Computed values

When AgAuAl2 [P-1] (2 + 2 superlattice) is calculated with DFT-r2SCAN, the volume is 16.9 Å³ per atom.
We ran DFT-PBEsol on L12 TiPd3 [Pm-3m] and found that its energy of formation is -0.68 eV per atom. Experimentally, TiPd3 (P63/mmc) has a formation enthalpy of -260 kJ/mol.
When 3C-GeC is calculated with DFT-HSE06, the density is 5.925 g/cm³, the mean distance to the nearest neighbour is 1.975 Å, the lattice constant a is 4.561 Å and the mean distance from Ge to its 4 nearest neighbours is 1.975 Å.
We ran r2SCAN0 on InGaAs2 [P3m1] (1 + 1 superlattice) and found that its volume is 25.1 Å³ per atom.
We ran DFT-PBEsol on Pd2Si [Fm-3m] and found that its volume is 15.1 Å³ per atom. Experiment gives Pd2Si (P-62m) a volume of 13.94 Å³/atom (diffraction).
When ZrTiNb4Cd2 [P-4m2, tetragonal] ((1+1) SL) is calculated with HISS, the volume is 18.7 Å³ per atom.
When BaCaCuZn4Ge3 [P-4m2, tetragonal] ((2+2) SL) is calculated with DFT-r2SCAN, the density of states within about 0.4 eV of the Fermi level is 0.308 states/eV per atom.
When CaLaCu2Ge4 [Amm2, orthorhombic] is calculated with WC (remark: doubtful: it includes the strain energy of another functional's geometry), the energy of formation is -0.53 eV per atom.